First-principles data

Compound	Symmetry	Case	Method	Calculated energy band gap [eV]	experimental value
CoAgBi4	P2_1/c, no. 14	-	SCAN	0.00	-
Ca3MnReS7	I4mm	-	revPBE	0.00	-
YInO3	R32, no. 155	-	r²SCAN+D3(BJ)	3.30	YInO3 (P63cm): band gap 3.8 eV (powder, diffuse reflectance edge)
Ga3P2N	Cmc2_1, no. 36	ε = +2.4% along [001], all other strain components zero	HSE06@PBE	2.32	-
ordered Hf0.75Ti0.25N	Pm-3m, no. 221	lattice fixed to that of Hf3ZrN4	HSE06	0.00	-
HfSn3O8	P2/m, no. 10	-	SCAN	1.96	-
MoSe2	-	atomically thin sheet	GLLB-SC	2.00	-
K2AgTlF6	Fm-3m, no. 225	-	HSE06@PBE	1.84	-